Calculated properties

tetragonal intermetallic HfPd₂Cu (I4/mmm) was studied in WC, where its density of states within about 0.2 eV of the Fermi level equals 0.373 states/eV per atom and its mean Fermi velocity equals 5.410 10⁵ m/s.

Within DFT-PBEsol, tetragonal silver scandium aluminum selenide (AgSc₄AlSe₈) (P4̄2m) is found to have a mean electron effective mass of 1.90 electron masses.

Within TASK, trigonal lead cadmium zinc selenide (PbCdZnSe₃) (P3m1) is found to have a hole mass (harmonic mean over directions) of 0.713 m_e.

Mg2CdZnO4 (Pm) (-0.8% uniaxial strain along [100]) was studied in DFT-r2SCAN, where its calculated band gap equals 1.98 eV.

hexagonal molybdenum germanide (MoGe₂) (P6₂22) was studied in SCAN, where its formation energy equals -0.13 eV per atom.

Cu6SiGe (Pmm2) (-1% uniaxial strain along [100]) was studied in DFT-r2SCAN, where its reflectance at 589 nm equals 45.81 %, its refractive index at 589 nm equals 2.777, its extinction coefficient at 589 nm equals 2.496, its refractive index at 193 nm equals 1.496 and its extinction coefficient at 193 nm equals 2.008.

VAu2 (Cmcm) (+3.6% biaxial strain in the (010) plane, other dimensions held) was studied in DFT-r2SCAN, where its density of states within about 0.4 eV of the Fermi level equals 0.535 states/eV per atom.

monoclinic cobalt platinum nickel silicide (CoPt₄Ni₃Si₄) (Pm) was studied in DFT-r2SCAN, where its formation energy equals -0.56 eV per atom.

Within DFT-PBEsol, MgMn5Se6 (P-62m) (remark: doubtful: two programs disagree under PBEsol) is found to have a formation energy of -0.30 eV per atom.

MoCo2B4 (Immm) was studied in SevenNet-l3i5 (machine-learned potential), where its volume equals 8.3 Å³ per atom. In the lab, MoCo2B4 (Immm) shows a volume of 8.34 Å³/atom (diffraction).

Within DFT-r2SCAN, tetragonal Sc₅SbBi₄ (I4/m) is found to have a volume of 26.8 Å³ per atom.

triclinic HgIn₂PbI₃Cl (P1̄) (P1 site ordering, fraction of unlike pairs = 47%) was studied in DFT-PBEsol, where its mean electron effective mass equals 0.25 electron masses.